Computed values

| Formula | Space group | Functional | Theoretical E_g^dir [eV] | measured |
|---|---|---|---|---|
| rock-salt SrTe | Fm-3m | r²SCANh | 3.416 | smallest direct gap 3.6 eV (optical spectroscopy) |